DFT results

1. tetragonal Al2 As2 Ga1 P1 (I-4m2, #119): DFT-r2SCAN formation enthalpy -0.60 eV/atom
2. tetragonal Ag1 Ba1 Na1 Pb1 Se4 (I-4, #82): HISS average electron effective mass 0.31 m0
3. monoclinic Cs2 Mg2 S4 Sr1 (C2/m, #12), -1.6% biaxial strain in the (001) plane: DD-PBE0 theoretical E<sub>g</sub> 4.65 eV
4. ε-FeSi-type nickel monosilicide, +2.4% uniaxial strain along [001], other dimensions held: DFT-r2SCAN (remark: without LO-TO splitting) highest Γ-point phonon frequency 373 cm⁻¹ [measured: NiSi (Pnma): highest zone-centre phonon = 398 cm⁻¹ (film, Raman scattering at room temperature)]